| formula | symmetry | experimental value | method | volume [Å³/atom] |
|---|---|---|---|---|
| LiCaP | P$\bar{6}$2m | - | LAK | 19.5 |
| Co2MnO4 | P4122 | - | r2SCAN+U | 10.3 |
| Rh$_2$Si$_3$Bi | P1 | - | DFT-r2SCAN | 18.0 |
| TcClF$_3$ | P$\bar{4}$2$_1$m | - | r2SCAN+rVV10 | 15.5 |
| ZnGa2SiS6 | C2 | - | r2SCAN+rVV10 | 20.8 |
| Mg2O(CN2) | P63/mmc | - | r2SCAN+rVV10 | 10.0 |
| CaIr$_5$Si$_3$ | Pnma | - | DFT-r2SCAN | 15.2 |
| Mo$_3$Fe$_4$Si$_4$ | Immm | - | DFT-r2SCAN | 13.1 |
| MnFe3In4O12 | C2/c | - | r2SCAN+U+rVV10 | 11.7 |
| Sr$_3$Nb$_2$As$_4$ | C2/m | - | DFT-r2SCAN | 26.2 |
| Zr3O | R-3c | volume = 17.83 Å³/atom (diffraction) | DFT-r2SCAN | 18.0 |
| Co$_3$Rh$_2$Pt | Cmcm | - | DFT-r2SCAN | 12.9 |
| AlSeF$_7$ | P1 | - | DFT-r2SCAN | 14.9 |
| Rb$_4$NaGeO$_3$(NH)(NH$_2$) | P$\bar{1}$ | - | DFT-r2SCAN | 17.0 |
| BiCu$_3$O$_4$ | P$\bar{1}$ | - | r2SCAN+rVV10 | 13.1 |
| La$_6$Co$_5$GeC$_5$ | Pmmm | - | DFT-r2SCAN | 18.6 |